First-principles data

formula	space group	case	functional	remark	result	experimental value
SrRuO<sub>3</sub>	Cmcm, No. 63	V<sub>O</sub><sup>×</sup> center (5-fold site), 30-atom supercell, referenced to the pure elements	LDA	-	defect formation energy 4.2 eV	-
ThCu<sub>2</sub>H<sub>2</sub>	P6/mmm, No. 191	V<sub>H</sub><sup>×</sup> center, 30-atom supercell, referenced to the pure elements	SevenNet-l3i5 (machine-learned potential)	-	defect formation energy 0.4 eV	-
HfZr<sub>2</sub>N<sub>3</sub>	P-3m1, No. 164	Pb<sub>Zr</sub> center, sublattice concentration 1/8	PET-OMat-S (machine-learned potential)	-	substitutional energy 6.5 eV	-
TiV<sub>3</sub>Co<sub>4</sub>Si<sub>4</sub>	Pm, No. 6	-	GGA-PBEsol	-	lattice constant a 5.929 Å; b lattice parameter 3.557 Å; c 6.773 Å; density 6.379 g/cm^3; average nearest-neighbor distance 2.322 Å; conventional unit-cell parameter β 90.37 °	-
ilmenite NiTiO<sub>3</sub>	-	-	LDA	not the ground state	largest local magnetic moment (spin contribution) 1.466 μB	ordered moment = 2.2 μB (trigonal, for Ni, 4.2 K)
AlPN2	-	sheet	GGA-PBEsol	-	calculated maximum bandgap in the neighbourhood of the Fermi energy 1.517 eV; calculated gap between the highest occupied and lowest unoccupied levels 1.517 eV	-
ZrW<sub>6</sub>	Fmmm, No. 69	-	MACE-MPA-0 (machine-learned potential)	-	volume per atom 17 Å3/atom	-
Pb2SSe	P4/mmm	(110) surface, 12.0 Å film	GGA-PBE	doubtful: it includes the strain energy of another functional's geometry	surface energy σ 0.2 J/m^2	-
ordered PbHf<sub>0.5</sub>Ti<sub>0.5</sub>O<sub>3</sub>	P4mm, No. 99	-	GGA-PBEsol	-	lattice constant a 5.630 Å; c 4.188 Å; density 9.216 g/cm^3; average nearest-neighbor distance 2.044 Å; mean separation ⟨d⟩ between hafnium and its 6 closest neighbors 2.075 Å	-
BiSbTe<sub>3</sub>	-	Se<sub>Te</sub> center (next to 2 Bi and 1 Sb) in a sheet, sublattice concentration 1/12	GGA-PBEsol	doubtful	ionization potential (IP) 5.4 eV	-
SnPtTeSSe<sub>2</sub>	-	two-dimensional structure	r²SCAN	doubtful	electron affinity 4.5 eV	-
tetragonal ZrO<sub>2</sub>	-	(100) facet, 9.1 Å thin film	r²SCAN	doubtful: it includes the strain energy of another functional's geometry	surface energy σ 1.6 J/m^2	ZrO2 (tetragonal, P42/nmc): mean surface energy = 0.9 J/m² (nanostructure, surface enthalpy, nanocrystalline samples, area from XRD crystallite size, oxide melt solution calorimetry)
BiSbS<sub>3</sub>	R3m, No. 160	two-dimensional structure, 1 ML	GLLB-SC	-	calculated band gap 1.8 eV	-
face-centered cubic Ru	-	(110) facet, 8.1 Å thin film	GGA-PBEsol	doubtful: it includes the strain energy of another functional's geometry	surface energy σ 3.2 J/m^2	-
TiSnSe<sub>4</sub>	Pmn2<sub>1</sub>, No. 31	two-dimensional structure, number of layers: 4	optB88-vdW	-	cleavage energy E<sub>cl</sub> 0.4 J/m^2	-
ordered ScAl<sub>0.75</sub>Ga<sub>0.25</sub>O<sub>3</sub>	R3, No. 146	-	GGA-PBEsol	doubtful: the cell and its end members may not have kept one structure	ScGaO<sub>3</sub>–ScAlO<sub>3</sub> mixing energy (R32 endmembers as reference) -0.047 meV/atom	-
NaLiCoAlO<sub>4</sub>	Cm, No. 8	-	PET-OMat-S+D3(BJ) (machine-learned potential)	-	Voigt–Reuss–Hill shear modulus 97.15 GPa; isotropic Young's modulus in the Voigt–Reuss–Hill (VRH) scheme 237.5 GPa; frequency of the highest optical mode at Γ in the computed cell 644.6 1/cm; Na<sub>2</sub>CoAlO<sub>4</sub>–Li<sub>2</sub>CoAlO<sub>4</sub> mixing energy (C2/m endmembers as reference) 26.36 meV/atom; Poisson's ratio (Voigt–Reuss–Hill average) 0.222; polycrystalline longitudinal elastic wave velocity v<sub>l</sub> 7.979 km s⁻¹	-
SiGe2N4	P21/m	-	GGA-PBEsol	-	heat of formation -0.5 eV per atom	-
TiGeSi	F222, No. 22	(110) facet, 4.2 Å thin film	r²SCAN	-	WF 3.9 eV	-
In3GaSe4	P1	-	GW (G0W0 from PBE)	-	calculated band gap 1.3 eV	-
Al<sub>3</sub>NPAs	P3m1, No. 156	(11-20) facet, 7.3 Å thin film	rSCAN	-	ionization potential (IP) 5.6 eV	-
PdNiSi2	Pmm2	-	SevenNet-l3i5 (machine-learned potential)	doubtful: it relaxed to a cell whose proportions differ from the given one's by over 8%	bulk modulus B<sub>0</sub> 179 GPa	-
L12 PtAu<sub>3</sub>	-	-	r²SCAN	-	DOS within ~0.4 eV of E<sub>F</sub> 0.413 states/eV per atom; Voigt–Reuss–Hill shear modulus 19.57 GPa; isotropic Young's modulus in the Voigt–Reuss–Hill (VRH) scheme 56.67 GPa; ΔE<sub>mix</sub> vs. Fm-3m Pt and Fm-3m Au 32.65 meV/atom; Poisson's ratio (Voigt–Reuss–Hill average) 0.447; polycrystalline longitudinal elastic wave velocity v<sub>l</sub> 3.268 km s⁻¹	-
Ag<sub>2</sub>GeS<sub>3</sub>	Cmc2<sub>1</sub>, No. 36	-	SevenNet-l3i5 (machine-learned potential)	-	volume per atom 23 Å3/atom	volume = 22.06 Å³/atom (diffraction)
SrCaSn	Pnma, No. 62	-	HSE06@PBE	-	calculated E<sub>g</sub> (direct) 0.595 eV	-
GaAlO3	Cm	Pb substituting for Al (4-fold site), 16.7% Pb	GGA-PBEsol	doubtful: the moment doesn't fit the electron count, so bands are partly filled on this k-mesh	total spin moment per cell 0.715 μB; largest local magnetic moment (spin contribution) 0.157 μB	-
AlCu	P-6m2, No. 187	(11-20) facet, 12.4 Å thin film	r²SCAN	-	WF 4.2 eV	-
Hg	-	(101) film, about 12 Å thick	WC	-	WF 4.5 eV	-
LiCrAsBr	P3m1	neutral Cr-on-Li antisite, 36-atom cell	GGA-PBE	-	average outward displacement of the defect's nearest neighbors -0.002 Å; max. displacement of host atoms 0.132 Å	-
Y<sub>2</sub>PtZn	P4/mmm, No. 123	(110) facet, 10.1 Å thin film	r²SCAN	-	DOS within ~0.2 eV of E<sub>F</sub> 0.744 states/eV per atom	-
BeAlB	-	(110)-oriented slab, thickness ≈ 9 Å, Tl substituted for the outermost Al	GGA-PBEsol	-	average nearest-neighbor distance 2.123 Å; distance between the outermost atomic planes 8.547 Å; distance from a substituted site to the nearest host atom in the film 2.489 Å	-
Hf<sub>2</sub>ZrS<sub>3</sub>Se<sub>3</sub>	P3m1, No. 156	substitutional vanadium on the Zr site, sublattice concentration 1/4	PBE+D3(BJ)	-	total spin moment per cell 1.078 μB; largest local magnetic moment (spin contribution) 1.142 μB	-